Computed values

With DFT (PBEsol), we obtain for CsGeI2Br (space group #47) (under biaxial strain of -0.8% in the (001) plane) a cell parameter a of 4.298 Å, a lattice parameter b of 5.417 Å, a length of lattice vector c of 7.990 Å, a density of 4.813 g/cm³, an average distance from each atom to its closest neighbor of 3.071 Å and a minimum first-shell distance around I of 2.994 Å. Calculations on FeNiB2 (space group #119) with DFT (PBE) yield a cell parameter a of 2.954 Å, a length of lattice vector c of 14.71 Å, a density of 7.045 g/cm³, an average distance from each atom to its closest neighbor of 1.956 Å, a minimum first-shell distance around Ni of 2.109 Å and a d_max from Ni to its first coordination shell of 2.200 Å. Calculations on LiCa2BiTi4O12 (space group I4/mmm) (at 4 GPa) with DFT (LDA) yield a cell parameter a of 5.362 Å, a length of lattice vector c of 15.16 Å, a density of 5.178 g/cm³, an average distance from each atom to its closest neighbor of 2.044 Å and a mean bond length between the Bi site and its 12 nearest neighbours of 2.674 Å. With DFT (r2SCAN), we obtain for HfTaV4N6 (space group #156) a cell parameter a of 2.994 Å, a length of lattice vector c of 14.63 Å, a density of 9.460 g/cm³, an average distance from each atom to its closest neighbor of 2.102 Å, a minimum first-shell distance around V of 2.059 Å and a d_max from V to its first coordination shell of 2.103 Å. With r2SCAN+rVV10, we obtain for AlB5N4P2 (space group #156) a cell parameter a of 2.865 Å, a length of lattice vector c of 20.46 Å, a density of 2.273 g/cm³ and an average distance from each atom to its closest neighbor of 1.673 Å. With DFT (PBEsol), we obtain for Sr3As4 (space group #43) a cell parameter a of 14.73 Å, a lattice parameter b of 17.78 Å, a length of lattice vector c of 5.939 Å, a density of 4.805 g/cm³ and an average distance from each atom to its closest neighbor of 2.763 Å. Experiment gives it a = 14.84, b = 17.89, c = 5.97 Å (diffraction, on the paper's own axes). Calculations on Cu (space group #225) with DFT (r2SCAN) yield a cell parameter a of 3.581 Å, a density of 9.193 g/cm³ and an average distance from each atom to its closest neighbor of 2.532 Å. As measured, it has a = 3.61 Å (cubic) and a density of 8960 kg/m³, or 8.96 g/cm³ (at STP). Calculations on Ag5PS4Cl2 (space group #38) (under biaxial strain of -0.8% in the (010) plane) with DFT (PBE) yield a cell parameter a of 7.387 Å, a lattice parameter b of 11.32 Å, a length of lattice vector c of 6.302 Å, a density of 4.851 g/cm³, an average distance from each atom to its closest neighbor of 2.351 Å and a minimum first-shell distance around Cl of 2.614 Å. Experimentally, Ag5PS4Cl2 (Amm2) has a = 7.409, b = 11.143, c = 6.258 Å (diffraction, on the paper's own axes).